1. Ba2Sr2ZnCd (Amm2): PET-MAD-S 1.6 (machine-learned potential) volume 42.1 Å³ per atom
2. Zr2AuAg (Pmm2): DFT-r2SCAN volume 19.6 Å³ per atom
3. BaMgTe2 (P4/mmm): DFT-PBEsol volume 35.3 Å³ per atom
4. TaMoN2 (Cmc21): PET-OMAD-S (machine-learned potential) volume 10.3 Å³ per atom
5. LaAgCdSb2 (P3m1): DFT-HSE06 volume 28.7 Å³ per atom
6. Na2MnSnS4 (I-4), +3% biaxial strain in the (001) plane: DFT-PBEsol (remark: doubtful: it relaxed to a cell whose proportions differ from the given one's by over 8%) volume 24.3 Å³ per atom
7. gallium(II) selenide (GaSe) (C2/m): rVV10 (remark: doubtful: it relaxed to a cell whose proportions differ from the given one's by over 8%) volume 25.8 Å³ per atom; vs experiment: GaSe (P63/mmc): volume 24.13 Å³/atom (diffraction)
8. SrAg2Se2 (I4/mmm): DFT-PBEsol volume 22.5 Å³ per atom